2H-WSe2 (P63/mmc) was studied in BEEF-vdW, where its V/N equals 22.5 A^3/atom. In the lab, WSe2 (P63/mmc) shows a volume of 20.26 Å³/atom (diffraction).
chalcopyrite P2SiZn (I-42d) was studied in revPBE+D3, where its elastic stiffness c33 equals 144 GPa, its elastic stiffness c44 equals 73.7 GPa and its elastic stiffness c66 equals 71.6 GPa.
Within PBEsol-1/2, BiTaO4 (Pnna) (on the r2SCAN structure) is found to have a computed energy gap of 5.12 eV. Experiment gives BiTaO4 (P-1) a band gap of 2.77 eV (powder, UV-visible diffuse reflectance).
Within BEEF-vdW, rock-salt CTh is found to have a V/N of 19.2 A^3/atom.
Within SCAN, cubic ClNaO3 is found to have an E_form of -0.75 eV per atom. When it is measured, the formation enthalpy is -365.8 kJ/mol (298 K).
Si3V5 (I4/mcm) was studied in rev-vdW-DF2, where its a equals 9.363 Å and its unit cell dimension c equals 4.707 Å. When it is measured, a = 9.431, c = 4.756 Å (tetragonal).
O2Ru (Pa-3) was studied in DFT-LDA, where its a equals 4.779 Å. Experimentally, O2Ru (Pa-3) has a = 4.859 Å (time-of-flight neutron powder diffraction).
Within DFT-LDA, Nd2Ti2O7 (P21) (remark: of the electrons alone, at long wavelengths) is found to have a refractive index n of 2.38 and a refractive index anisotropy (Δn) of 0.109.
P2Se5 (P21/c) (on the r2SCAN+rVV10 structure) was studied in HISS, where its computed energy gap equals 2.35 eV.
B1 SeSr was studied in HSE, where its ion-clamped dielectric constant equals 4.64. In the lab, SeSr (Fm-3m) shows an electronic permittivity of 4.8 (rock-salt).
Ba2ZnV2O8 (P21/c) was studied in r²SCAN, where its E_form equals -2.84 eV per atom.
beta-FeSe (P4/nmm) was studied in OFR2, where its a equals 3.783 Å and its unit cell dimension c equals 5.857 Å. Experiment gives it a = 3.76 Å (bulk in-plane lattice constant).
Cl7Nb3Se5 (P2_1/m) was studied in revPBE+D3, where its E_form equals -1.01 eV per atom.
NiO (Fm-3m) was studied in B3LYP, where its Debye temperature equals 614 K. In the lab, it shows a Debye temperature of 595 K (NaCl structure, calorimetric).
CeCu2Si2 (I4/mmm) was studied in optB86b-vdW, where its K_0 equals 119 GPa. Experimentally, CeCu2Si2 (I4/mmm) has a bulk modulus of 110 GPa.
Within r2SCAN+rVV10, corrected for spin-orbit coupling, AlO8Te2V (P2_1/c) is found to have an E_form of -2.01 eV per atom.